YGa3 (P63/mmc)
functional: r²SCAN+rVV10
density: 6.53 g cm⁻³
signed distance to the hull of all other phases (positive above): 4 meV/atom
atomization energy per atom: 3.96 eV atom⁻¹
N(E_F): 0.25 per eV per atom

ordered Sn0.5Ge0.5O2 (#113)
functional: r²SCAN
shear modulus μ: 118 GPa
elastic modulus: 301 GPa

VPd (P4/mmm)
functional: GGA-PBEsol
shear modulus μ: 108 GPa
elastic modulus: 279 GPa

ordered In0.125Al0.875N(0 0 1) surface (#8)
functional: HSE06, as a correction to r²SCAN
remark: from the mean of two faces 0.7 eV apart
electron affinity (EA) from the HSE06 hybrid functional: 1.77 eV
HSE06 ionisation potential (IP) for the lowest-energy facet: 6.34 eV

Ba2GeSe4 (#40)
functional: r²SCAN+rVV10
volume: 32.0 Å3/atom
experiment: Ba2GeSe4 (P21/m): volume 30.72 Å³/atom (diffraction)

Ca4Sb2O9 (#165)
functional: r²SCAN
heat of formation: -2.57 eV atom⁻¹

ZrTaN (P4/nmm)
functional: r²SCAN
heat of formation: -1.27 eV atom⁻¹

Ba3GeO4 (Pmn21)
functional: r²SCAN
computed band gap: 2.87 eV

HfMnGe(11-21) surface (#189)
functional: r²SCAN
surface formation energy: 1.79 J m-2

ordered Sn0.5Ge0.25Si0.25 (#122), Ni-for-Sn substitution (NiSn)
functional: the study of a defect (r²SCAN, against HSE06's band edges)
defect formation energy for a midgap Fermi level, minimized over the allowed atomic chemical potentials: 2.10 eV

CuInSeS (#24)
functional: r²SCAN+rVV10
shear modulus μ: 25 GPa
elastic modulus: 66 GPa

OsGa31Sb8As24 (#8)
functional: r²SCAN+rVV10
heat of formation: -0.31 eV atom⁻¹

Y2FeCrO6 (P21/c)
functional: HSE
computed band gap: 3.47 eV

Mn3Co4Ge (Im-3m)
functional: r²SCAN
magnetic moment per atom: 1.63 μB per atom

Ga2SnBr6 (R3)
functional: HSE06+D3
heat of formation: -0.81 eV atom⁻¹

LaB2O4Cl (P-1)
functional: r²SCAN+rVV10
magnetic moment per atom: 0.00 μB per atom

In7V8ReO32 (#12)
functional: r²SCAN
heat of formation: -2.23 eV atom⁻¹

K2Hg3Ge2Se8 (#41)
functional: r²SCAN
r2SCAN electronic dielectric constant: 6.15

TiNb3Al2C2 (#156)
functional: r²SCAN
density: 5.85 g cm⁻³
signed distance to the hull of all other phases (positive above): 9 meV/atom
atomization energy per atom: 6.46 eV atom⁻¹
N(E_F): 0.38 per eV per atom

Ag3O (#162)
functional: r²SCAN
volume: 15.3 Å3/atom
experiment: volume 15.16 Å³/atom (diffraction)

LiNi3O4 (#12)
functional: r²SCAN+U+rVV10
largest site-resolved magnetic moment: 1.66 μB
saturation magnetisation μ_0M_s: 0.17 T
energy change from FM to the most stable non-FM ordering: -46 meV per magnetic atom

Bi2CdO4 (P-1)
functional: r²SCAN
magnetic moment per atom: 0.00 μB per atom

Sc4In2O9 (#165)
functional: r²SCAN
volume: 12.0 Å3/atom

AgZn2O(BO3) (#14)
functional: r²SCAN+rVV10
density: 4.79 g cm⁻³
signed distance to the hull of all other phases (positive above): 103 meV/atom
atomization energy per atom: 4.64 eV atom⁻¹